DFT results

NaCl-type OSr / r²SCAN+SOC / calculated direct band gap: 3.844 eV; vs observed: smallest direct gap = 5.79 eV (at X, at an unstated temperature, by optical measurements, on a single crystal)
Ag₃SSe₃Ta [R3m], -2.25% biaxial strain parallel to (0001), zero out-of-plane strain / rev-vdW-DF2 / calculated direct band gap: 2.059 eV
BaNiO3 [P63mc], -3% uniaxial strain along [11-20] / HSE06 hybrid DFT / calculated direct band gap: 3.087 eV
CdCN2 [I-42d] / HSE06 hybrid DFT / calculated direct band gap: 4.131 eV
ordered In₀.₆Al₀.₄P₀.₄Sb₀.₆ [R3m] / HSE06 hybrid DFT / calculated direct band gap: 0.292 eV
Al₂Se₄Zn [P-42m], -0.75% [110] uniaxial strain / HSE06 hybrid DFT / calculated direct band gap: 3.070 eV / σ (uniaxial, tension positive): -0.603 GPa; vs observed: unstrained Al2Se4Zn (I-4): band gap = 3.52 eV (13 K, optical energy gap)
ordered Ba₀.₅Ca₀.₅AgTeF [P4mm] / AM05 / calculated direct band gap: 1.263 eV
AuO₂Y [R-3m] / WC / calculated direct band gap: 2.564 eV
ordered Mg₀.₅Zn₀.₅BeSe₂ [P-42m] / HSE06 hybrid DFT / calculated direct band gap: 3.496 eV / hole effective mass (harmonic mean over directions): 0.395 m₀
Br₄GaHg [P-1], P = 3 GPa / vdW-DF2 / calculated direct band gap: 2.341 eV
CN [Pnnm] / PBEsol+D3(BJ) / calculated direct band gap: 4.635 eV
AlCuS₂ [P6₃/mmc] / r2SCAN meta-GGA / calculated direct band gap: 1.958 eV; vs observed: AlCuS2 (chalcopyrite, I-42d): band gap = 3.5 eV